Simulation summary

Task: estimate the PBE result for alpha′-gallium(III) sulfide in Cc (remark: doubtful).
Answer: calculated band gap Eg 1.74 eV
In the lab, it shows a band gap of 3.2 eV.

Task: estimate the HSE06@PBE result for rhombohedral InAlS₃ in R32.
Answer: calculated band gap Eg 2.53 eV

Q: What does HSE06@PBE give for tetragonal CdTeMoO₆ in P-42₁m (-2.4% biaxial strain in the (001) plane) (remark: doubtful: the k-points may have missed a band edge, or a crossing of bands)?
A: The calculated band gap Eg is 4.49 eV.
In the lab, unstrained CdTeMoO6 (tetragonal, P-421m) shows a band gap of 3.59 eV.

Task: estimate the PBEsol result for SiGe5N8 in R-3m (+2.25% shear strain between [11-20] and [1-100]).
Answer: calculated band gap Eg 1.97 eV

Q: What does PBE give for YSc2InN4 in P4/mmm (remark: doubtful: the gap is so narrow that the bands may be crossed or inverted)?
A: The calculated band gap Eg is 0.13 eV.

Q: What does LDA give for orthorhombic iron disulfide in Pnnm (on the lattice of FeSe2)?
A: The calculated band gap Eg is 0.31 eV.

Task: estimate the PBEsol result for KNbO3 in P4mm.
Answer: calculated band gap Eg 1.56 eV

Q: What does WC give for monoclinic ZrSi₅N₈ in Pm?
A: The calculated band gap Eg is 2.45 eV.

Task: estimate the PBEsol result for orthorhombic PbAl₂SnO₆ in Imm2.
Answer: calculated band gap Eg 0.70 eV

Q: What does rev-vdW-DF2 give for ZrSnSe4 in P-3m1 (+2% biaxial strain in the (0001) plane, other dimensions held)?
A: The calculated band gap Eg is 0.31 eV.

Q: What does HSE06 give for Pb2TiRuO6 in Pmm2 (-1.6% biaxial strain in the (001) plane)?
A: The calculated band gap Eg is 0.00 eV.

Q: What does PBEsol give for GeS2 in I-42d?
A: The calculated band gap Eg is 2.47 eV.
Experiment gives GeS2 (amorphous, glass) an optical gap of 3.2 eV (approximate).

Task: estimate the HSE06 result for a 2D form of Sn₂Ge₂P₂IBr (-1.5% biaxial strain in its plane).
Answer: calculated band gap Eg 1.22 eV

Task: estimate the HSE06@PBE result for alpha-tungsten trioxide in P4/nmm (-3% biaxial strain in the (110) plane).
Answer: calculated band gap Eg 2.22 eV
Experimentally, unstrained WO3 (monoclinic, P21/c) has a band gap of 2.8 eV.

Task: estimate the HSE06@PBE result for β-quartz GeO2 in P6222.
Answer: calculated band gap Eg 5.13 eV
Experiment gives GeO2 (rutile, P42/mnm) a band gap of 4.68 eV.

Q: What does r2SCAN give for Pb3SeTe2 in P-3m1 (at 1 GPa)?
A: The calculated band gap Eg is 0.88 eV.

Q: What does HSE06@PBE give for Cd6S2SeTe3 in Cm?
A: The calculated band gap Eg is 1.35 eV.

Q: What does r2SCAN give for rhombohedral Cd₂AsBr in R-3m?
A: The calculated band gap Eg is 0.00 eV.

Q: What does HSE06 give for rhombohedral Hg₄SeTe₃ in R3m (-4.5% biaxial strain in the (0001) plane)?
A: The calculated band gap Eg is 0.00 eV.

Q: What does PBEsol give for KTaO3 in Pm-3m (started as P4/mbm)?
A: The calculated band gap Eg is 2.08 eV.
When KTaO3 (Pm-3m) is measured, the band gap is 3.5 eV (perovskite).

Task: estimate the rSCAN result for trigonal CdMgSSe in P3m1 (+1.5% biaxial strain in the (11-20) plane, other dimensions held).
Answer: calculated band gap Eg 1.63 eV

Q: What does PBE+D3(BJ) give for 3R-MoSSe in R3m (+2% uniaxial strain along [11-20], other dimensions held)?
A: The calculated band gap Eg is 0.68 eV.
When MoSSe (P3m1) is measured, the optical gap is 1.68 eV (film, 1 layer, photoluminescence).

Q: What does r2SCAN give for Sn3GeSe8 in P2/m (+2% uniaxial strain along [100])?
A: The calculated band gap Eg is 0.20 eV.

Task: estimate the LDA result for trigonal SnTiS₂Se₂ in P3m1 (-0.5% biaxial strain in the (0001) plane).
Answer: calculated band gap Eg 0.00 eV

Task: estimate the PBEsol result for orthorhombic Li₂VSe₂ in I222.
Answer: calculated band gap Eg 0.00 eV

Q: What does LDA give for monoclinic SiGe₂N₄ in P2₁/m (+2% biaxial strain in the (010) plane)?
A: The calculated band gap Eg is 2.61 eV.

Task: estimate the r2SCAN result for tetragonal HfSnSi₂O₈ in I-4m2 (on the lattice of HfGeSi2O8).
Answer: calculated band gap Eg 4.42 eV

Q: What does PBEsol give for monoclinic HgZnS₂ in Cm (+1.5% biaxial strain in the (010) plane)?
A: The calculated band gap Eg is 0.33 eV.

Q: What does HSE06 give for ScNbSn2F6 in Amm2?
A: The calculated band gap Eg is 0.00 eV.

Q: What does PBEsol give for monoclinic YScGaN₃ in Cm (+4.5% biaxial strain in the (001) plane, other dimensions held)?
A: The calculated band gap Eg is 0.80 eV.

Task: estimate the PBEsol result for monoclinic Cd₃SO₆ in P2₁/m.
Answer: calculated band gap Eg 0.19 eV

Task: estimate the PBE+D3(BJ) result for monoclinic Al₄S₃Se₃ in P2/m (+0.75% uniaxial strain along [100]).
Answer: calculated band gap Eg 0.51 eV